## ScSbSe (space group P4/nmm)
DFT-r2SCAN results
mass per unit volume: 5.58 g/cc
decomposition energy (negative if stable): 103 meV/atom
cohesive energy: 4.27 eV per atom
electronic density of states at the Fermi level N(EF): 0.40 per eV per atom

## CaAgBiTe3 (calcium silver bismuth telluride) (space group P3m1)
DFT-r2SCAN results
atomic volume: 31 Å³ per atom

## Y-Zn-Sn compound YZnSn (space group P6_3/mmc), (10-13) facet
DFT-PBEsol results
surface energy per unit area: 1.2 J m⁻²

## MgBe3Te4 (magnesium beryllium telluride) (space group I-42m)
DFT-r2SCAN results
shear elastic modulus: 30 GPa
Young's modulus of elasticity: 75 GPa

## rock-salt germanium selenide (space group Fm-3m)
HSEsol results
atomic volume: 21 Å³ per atom
lab value: GeSe (Pnma): volume = 22.57 Å³/atom (diffraction)

## Ga2GeTe4 (space group I4)
r2SCAN+rVV10 results
mass per unit volume: 5.68 g/cc
decomposition energy (negative if stable): 95 meV/atom
cohesive energy: 3.08 eV per atom

## LiNiGe (lithium nickel germanide) (space group P4/nmm)
DFT-PBEsol results
E_f: -0.4 eV per atom

## Mn3GaO6 (manganese gallium oxide) (space group Ia-3)
a learned potential, on a structure that the potential relaxed and DFT didn't results
MLIP-relaxed volume (no DFT relaxation): 10.23 Å³ per atom
MLFF formation energy E_form of the MLFF-optimised structure without DFT re-optimisation: -2.104 eV per atom
machine-learned force field energy above the hull of competing phases (MLFF-optimised geometry, not optimised by DFT): -2 meV/atom

## BaCu2O4 (barium copper oxide) (space group Cmmm), temperature: 300
r2SCAN+U results
phonon thermal conductivity κph in the direction where it is highest, from the Boltzmann equation with r2SCAN+U at room temperature: 23.27 W/m-K
r2SCAN+U BTE mean phonon thermal conductivity at room temperature neglecting phonon-isotope scattering: 10.22 W/m-K
4-phonon to total scattering rate ratio τ_4ph⁻¹/τ_tot⁻¹ for heat-carrying modes (phonon BTE, r2SCAN+U, 300 K): 10.6 %
thermal-conductivity-weighted median phonon mean free path Λ50 at room temperature (Boltzmann transport, r2SCAN with Hubbard U): 12.3 nm
lattice thermal conductivity along the a axis at room temperature from the Boltzmann transport equation with r2SCAN+U: 3.91 W/m-K
κ_lat,b (300 K, BTE, r²SCAN+U): 23.27 W/m-K

## TlScZr2Se6 (thallium scandium zirconium selenide) (space group R-3)
r2SCAN+rVV10 results
magnetization M: 0.0 μB per atom

## RuSi7 (ruthenium silicide) (space group R-3), (12-32) facet
DFT-r2SCAN results
electron work function: 4.7 eV

## K5(O2)Br3 (space group C2/m)
r2SCAN+rVV10 results
magnetization M: 0.0 μB per atom

## La2YGa3O9 (lanthanum yttrium gallium oxide) (space group P3c1)
DFT-r2SCAN results
mass per unit volume: 6.90 g/cc
decomposition energy (negative if stable): 43 meV/atom
cohesive energy: 6.02 eV per atom

## TiNb4O5 (titanium niobium oxide) (space group P4/mmm), spin-orbit: if heavy
linear response in r2SCAN results
EPC constant λ: 0.44

## MnAl4C2 (space group C2/m), gap: HSE06, wavelength: 248, period: 100, width: 30, height: 150
Meep, on r2SCAN results
wire-grid extinction ratio (ER) at λ = 248 nm: 28.0 dB
wire-grid transmission for the passed polarisation at 248 nm: 44 %

## K-In-Ga-Sn compound K2InGaSn4 (space group Cc), temperature: 600, bands: hse06, carriers: holes, doping: 19
phonons at Γ and the response to a field (r2SCAN) results
relative permittivity εr (static, AMSET input): 22.9
effective polar optical phonon energy: 9 meV

## DyAlB4 (dysprosium aluminum boride) (space group Cmmm), (111) facet
DFT-r2SCAN results
surface energy per unit area: 2.2 J m⁻²

## BiAl2S4 (bismuth aluminum sulfide) (space group P4/nnc)
DFT-r2SCAN results
E_f: -1.0 eV per atom

## Cu2CdO4 (copper cadmium oxide) (space group P2/c)
r2SCAN+rVV10 results
E_f: -0.8 eV per atom

## Na2TlW2Mo2O12 (space group P42/nnm), wavelength: 555, thickness: 200
DFT-PBEsol results
polarised reflectance contrast ΔR at 555 nm: 0 points

## Ti4O5N2 (space group P-1), (011) surface
DFT-r2SCAN results
surface energy per unit area: 1.1 J m⁻²

## YWB4 (yttrium tungsten boride) (space group Pbam)
r2SCAN+rVV10 results
E_f: -0.6 eV per atom

## ordered MgTe0.8S0.2 (space group I-4m2), (118) facet
r2SCAN+rVV10 results
surface energy per unit area: 0.6 J m⁻²

## trirutile Ta2VO6, temperature: 300, grain: 50
r2SCAN+U results
4-phonon to total scattering rate ratio τ_4ph⁻¹/τ_tot⁻¹ for heat-carrying modes (phonon BTE, r2SCAN+U, 300 K): 13.1 %
thermal-conductivity-weighted median phonon mean free path Λ50 at room temperature (Boltzmann transport, r2SCAN with Hubbard U): 36.1 nm
normalised phonon thermal conductivity κph/κph,bulk at grain size d = 50 nm and T = 300 K (r2SCAN+U): 55 %

## BeAlPTe (space group R3m)
DFT-HSE06 results
calculated band gap: 2.3 eV

## Lu4Hf3O12 (lutetium hafnium oxide) (space group P-1)
PBE0 results
static k value: 18

## Li4Al2Ti5Nb4O25 (space group Cmc2_1)
DFT-r2SCAN results
mass per unit volume: 3.97 g/cc
decomposition energy (negative if stable): 35 meV/atom
cohesive energy: 6.37 eV per atom

## AlB3N4 (space group P-43m), temperature: 300
DFT-r2SCAN results
κph ∥ c (300 K, BTE, r2SCAN): 127.16 W/m-K

## Ba4Bi2O (space group I4mm)
strained cells' levels (r2SCAN, without spin-orbit coupling) results
CBM deformation potential E_def: 2.7 eV

## GaAl3O6 (space group Cm)
Slack's formula on r2SCAN's elastic constants results
κL (Slack, 300 K): 19.0 W/m-K

## KPt2Zn2 (space group I4/mmm)
DFT-r2SCAN results
E_f: -0.3 eV per atom

## Na2BaO (sodium barium oxide) (space group I4/mmm)
DFT-r2SCAN results
shear elastic modulus: 12 GPa
Young's modulus of elasticity: 30 GPa